| formula | space group | case | theory | remark | electron affinity [eV] | experiment |
|---|---|---|---|---|---|---|
| Bi2OS2 | P4/nmm | sheet, 1 layer | r2SCAN+D3(BJ) | - | 3.96 | - |
| wurtzite indium arsenide | P63mc, no. 186 | (10-10) surface, 14.9 Å thick | DFT-PBE | - | 4.38 | InAs (F-43m): electron affinity = 4.9 eV (300 K) |
| As3GaIn2 | Cc, no. 9 | (010) surface, 6.3 Å thick | DFT-r2SCAN | - | 4.65 | - |
| HfO2 | - | (001) film, about 10 Å thick | DFT-PBE | - | 3.66 | - |
| CdPbSeTe | P3m1, no. 156 | (11-20) surface, 11.6 Å thick | DFT-PBEsol | - | 3.71 | - |
| wurtzite gallium phosphide | P63mc, no. 186 | (11-20) surface, 9.6 Å thick | rSCAN | - | 3.91 | GaP (F-43m): electron affinity = 3.75 eV |
| PbPTe3 | R-3 | sheet, 1 layer | DFT (LDA) | - | 4.32 | - |
| Hf2Se6Zr | P-31m, no. 162 | sheet, N = 2 layers | DFT (LDA) | - | 5.42 | - |
| lead bromide (PbBr2) | Cmce, no. 64 | sheet, N = 2 layers | DFT (LDA) | - | 4.67 | - |
| Hg | Im-3m | (001) surface, 3.8 Å film | DFT-PBE | - | 3.30 | - |
| silicon (Si) | - | (111) surface, 15.8 Å thick hydrogen-passivated film | DFT-HSE06 | - | 3.57 | - |
| lutetium fluoride (LuF3) | P-3m1, no. 164 | (11-20) surface, 7.7 Å thick | DFT-PBEsol | - | 2.11 | - |
| zinc selenide (ZnSe) | - | (110) surface, 6.1 Å thick | DFT-PBE | - | 3.79 | electron affinity = 4.12 eV ((110) face, photoemission ionisation energy minus band gap) |
| ordered Hf0.75Zr0.25Se2 | C2/m, no. 12 | sheet, N = 2 layers | optB88-vdW | - | 5.28 | - |
| BrMoTe4 | - | neutral Te vacancy (site 1 of 4) in a sheet, 36-atom supercell | HSE06@PBE | - | 3.87 | - |
| iron oxychloride (FeOCl) | Pmmn, no. 59 | sheet, N = 2 layers | LDA+U | not the ground state | 6.36 | - |